Simulation summary

ordered W0.5Mo0.5 (space group R-3m, no. 166) (pressure: 12 GPa) was studied in DFT-PBE, where its mean atomic volume equals 15.6 Å3/atom. Within DFT-r2SCAN, Fe3MnSb8O16 (space group C222, no. 21) is found to have a total magnetic moment per atom of 0.04 Bohr magnetons per atom. Al7Cu (space group C2/m, no. 12) (pressure: 3 GPa) was studied in PET-MAD-S 1.6 (machine-learned potential), where its mean atomic volume equals 14.7 Å3/atom. A freestanding sheet of indium monosulfide (in the unit cell of InSe) was studied in WC, where its calculated VBM–CBM gap equals 1.88 eV. Within GFN1-xTB (tight binding), WNbS4 (space group P-6m2) (+1% biaxial strain in the (0001) plane, other dimensions held) is found to have a density of electronic states g(E) within roughly 0.2 eV on either side of the Fermi level of 0.761 states/eV per atom, a strain energy Es of 2.197 meV atom⁻¹ and an average of the two in-plane principal stresses (tension taken as positive) of 1.864 GPa. wurtzite boron antimonide was studied in DFT-PBE, where its Debye temperature derived from elastic moduli equals 469.7 K. Measurements on MnSb (NiAs type, P63/mmc) find a = 4.12, c = 5.78 Å (composition may deviate from nominal). Measurements on MnSb (hexagonal, P63/mmc) find a density of 6.71 g/cm³. Within DFT-PBE, NiAs-type manganese antimonide (↑↓↑↓ spin stacking of (0001) planes) is found to have an a-axis lattice constant of 4.039 Å, a mass density of 7.337 g cm⁻³ and a nearest-neighbor distance averaged over all atoms of 2.728 Å. ordered Ge1.5Si1.5N4 (space group Imm2, no. 44) (+3% biaxial (001) strain at constant perpendicular cell length) was studied in PET-OMat-S+D3(BJ) (machine-learned potential), where its strain energy Es equals 29.70 meV atom⁻¹ and its average of the two in-plane principal stresses (tension taken as positive) equals 15.83 GPa. Within DFT-PBEsol, ZnK4AsP (space group R3m, no. 160) (-1.5% axial strain in the [11-20] direction) is found to have a mean atomic volume of 34.2 Å3/atom. Within DFT-PBE, Co3Cu (space group R-3m, no. 166) is found to have a mean atomic volume of 11.1 Å3/atom. Sc3InO6 (space group Pm, no. 6) (pressure: 8 GPa) was studied in DFT-PBE, where its calculated VBM–CBM gap equals 2.92 eV. NbCs3O8 (space group I-42m, no. 121) was studied in DFT-PBEsol, where its bulk modulus equals 30 GPa. SnCdCu2Te2S2 (space group Fmm2, no. 42) (+1% isotropic strain within the (001) plane) was studied in DFT-PBEsol, where its mean atomic volume equals 25.0 Å3/atom. Hf3LaCaLiO9 (space group P3m1, no. 156) was studied in DFT-PBE, where its directional harmonic mean hole mass ⟨1/mh*⟩⁻¹ equals 1.642 m0. MgPbSSe (space group R3m) (-2.4% biaxial strain in the (11-20) plane, other dimensions held) was studied in DFT-PBE (remark: without LO-TO splitting), where its ω_max(Γ) equals 243 1/cm. Within DFT-PBEsol, Mo10Ge3Si3 (space group Fmm2) (-3.6% uniaxial strain along [100]) is found to have a density of electronic states g(E) within roughly 0.4 eV on either side of the Fermi level of 0.601 states/eV per atom. GaInBi2O6 (space group P-3m1, no. 164) was studied in DFT-PBEsol (remark: doubtful), where its density of electronic states g(E) within roughly 0.2 eV on either side of the Fermi level equals 0.038 states/eV per atom. Within rVV10, MnSbS3 (space group R-3) is found to have an enthalpy of formation of -0.47 eV/atom. Within DFT (LDA), ordered RbCl0.5Br0.5 (space group P4mm, no. 99) is found to have a calculated smallest direct gap of 4.596 eV. Na6Se2O8FCl (space group Fm-3m, no. 225) (in the unit cell of Na6S2O8FCl) was studied in PBE+D4, where its electron effective mass m* equals 0.56 m0. Within DFT (LDA), 1T-HfSe2 (space group P-3m1) (at 3 GPa) is found to have a mean atomic volume of 21.9 Å3/atom. Experiment gives Cr3Si (Pm-3n) a volume of 11.81 Å³/atom (diffraction). A15 trichromium silicide was studied in DFT-PBEsol, where its mean atomic volume equals 11.1 Å3/atom. SnSrNa2O4 (space group P-6m2, no. 187) (+0.8% axial strain in the [0001] direction) was studied in GLLB-SC, where its directional harmonic mean hole mass ⟨1/mh*⟩⁻¹ equals 2.869 m0. Within DFT-r2SCAN, SnPtSe4 (space group P21/m) (remark: doubtful: it includes the strain energy of another functional's geometry) is found to have an enthalpy of formation of -0.44 eV/atom. TaWS4 (space group P-6m2) (at 1 GPa) was studied in DFT (LDA), where its density of electronic states g(E) within roughly 0.2 eV on either side of the Fermi level equals 0.391 states/eV per atom. Mg6O5S (space group P2/m, no. 10) (-0.75% axial strain in the [010] direction) was studied in DFT (LDA), where its calculated smallest direct gap equals 1.688 eV. Within PET-OMat-S (machine-learned potential), AlGa4In3Sb8 (space group Pm, no. 6) is found to have an enthalpy of formation of -0.12 eV/atom. Within DFT-PBE, CuAgSc2 (space group P4mm, no. 99) (in the unit cell of Ti2AgCu) is found to have a density of electronic states g(E) within roughly 0.2 eV on either side of the Fermi level of 0.940 states/eV per atom and a mean Fermi velocity ⟨vF⟩ of 1.712 10⁵ m/s. Pt3VSr8O16 (space group I-4, no. 82) was studied in PBE+U, where its max. atomic spin moment ms equals 0.990 μB. ordered W0.5Mo0.5O2 (space group P21/c, no. 14) was studied in HSEsol, where its calculated VBM–CBM gap equals 0.00 eV. TiCu2MgO4 (space group C2/m, no. 12) was studied in DFT-PBE, where its shortest O–neighbor distance in the first coordination shell equals 1.842 Å and its longest O bond length in the first coordination shell equals 2.126 Å. TaPI (space group P-6m2, no. 187) (P-6m2-ordered, unlike-pair fraction 35%) was studied in PET-MAD-S 1.6 (machine-learned potential) (remark: doubtful: it includes the strain energy of another functional's geometry), where its enthalpy of formation equals -0.27 eV/atom.